Calculations on AgBa2O2Br (No. 166) with PBEsol (remark: without LO-TO splitting) yield an ω_max(Γ) of 545 cm⁻¹.
Calculations on AuAg2 (No. 139) (lattice fixed to that of Pd2Au) with r2SCAN (remark: without LO-TO splitting) yield an ω_max(Γ) of 194 cm⁻¹.
With LDA, we obtain for L12 NbRu3 (Pm-3m) (-1% uniaxial strain along [001]) (remark: without LO-TO splitting) an ω_max(Γ) of 216 cm⁻¹.
With PBEsol, we obtain for Cd2MgAsClI2 (No. 6) (remark: without LO-TO splitting) an ω_max(Γ) of 300 cm⁻¹.
Calculations on Ti3Pt4 (I4/mmm) (-1.6% uniaxial strain along [100]) with MEAM (force field) (remark: without LO-TO splitting) yield an ω_max(Γ) of 316 cm⁻¹.
Experimentally, NbAs (I41md) has a highest zone-centre phonon of 268 cm⁻¹ (at room temperature, by Raman spectroscopy, on a single crystal). With SOGGA11, we obtain for NbAs (No. 109) (+2.4% (100) biaxial strain, out-of-plane dimension fixed) (remark: without LO-TO splitting) an ω_max(Γ) of 240 cm⁻¹.
Calculations on Bi2Ba2O7 (No. 74) with PBEsol (remark: without LO-TO splitting) yield an ω_max(Γ) of 613 cm⁻¹.
With PBEsol, we obtain for Ga2In3N5 (No. 160) (remark: without LO-TO splitting) an ω_max(Γ) of 682 cm⁻¹.
Calculations on Sn2Si3C4Ge (R3m) (at 6 GPa) with PET-OMAD-S (machine-learned potential) (remark: without LO-TO splitting) yield an ω_max(Γ) of 850 cm⁻¹.
With HSE06, we obtain for CaScCu2Pb2 (P-3m1) (+1% biaxial strain in the (0001) plane) (remark: without LO-TO splitting) an ω_max(Γ) of 212 cm⁻¹.
Calculations on LaAgPt2Tl2 (Cccm) with PET-OMAD-S (machine-learned potential) (remark: without LO-TO splitting) yield an ω_max(Γ) of 196 cm⁻¹.
Calculations on Na2KCsTe2 (No. 99) (+2.4% equibiaxial strain in (110)) with HSE06 (remark: without LO-TO splitting) yield an ω_max(Γ) of 173 cm⁻¹.
Calculations on Ni2Si3 (No. 194) (lattice fixed to that of Pt2Si3) with PBEsol (remark: without LO-TO splitting) yield an ω_max(Γ) of 259 cm⁻¹.
In experiments on SiS2 (bulk chain structure of edge-sharing tetrahedra, Ibam), the highest zone-centre phonon is 630 cm⁻¹ (Raman). Calculations on SiS2 (P3221) with HISS (remark: without LO-TO splitting) yield an ω_max(Γ) of 574 cm⁻¹.
Calculations on Ga5Zr3 (No. 47) with HSE12 (remark: without LO-TO splitting) yield an ω_max(Γ) of 252 cm⁻¹.
Calculations on In2PAs (No. 156) (+2.4% (0001) biaxial strain, out-of-plane dimension fixed) with GFN1-xTB (tight binding) (remark: without LO-TO splitting) yield an ω_max(Γ) of 322 cm⁻¹.
With rVV10, we obtain for HgTi2Cl4 (No. 12) (under 2 GPa) (remark: without LO-TO splitting) an ω_max(Γ) of 386 cm⁻¹.
Calculations on Na2ThBr2I4 (C2/m) with r2SCAN (remark: without LO-TO splitting) yield an ω_max(Γ) of 180 cm⁻¹.
With PET-OMAD-S (machine-learned potential), we obtain for GaInZnGeN4 (No. 6) (lattice fixed to that of ZnInGaSnN4) (remark: without LO-TO splitting) an ω_max(Γ) of 657 cm⁻¹.
Calculations on V2Si (No. 140) with LDA (remark: without LO-TO splitting) yield an ω_max(Γ) of 536 cm⁻¹.
Calculations on NbAuAg (Cmme) with PBEsol (remark: without LO-TO splitting) yield an ω_max(Γ) of 247 cm⁻¹.
With PET-MAD-S 1.6 (machine-learned potential), we obtain for BiCuO4 (No. 82) (remark: without LO-TO splitting) an ω_max(Γ) of 615 cm⁻¹.
With HSE06, we obtain for SrLaAg2Ge2 (P-3m1) (remark: doubtful: it relaxed to a cell whose proportions differ from the given one's by over 8%; without LO-TO splitting) an ω_max(Γ) of 175 cm⁻¹.
With PBEsol, we obtain for Na2Pt (Fm-3m) (remark: without LO-TO splitting) an ω_max(Γ) of 186 cm⁻¹.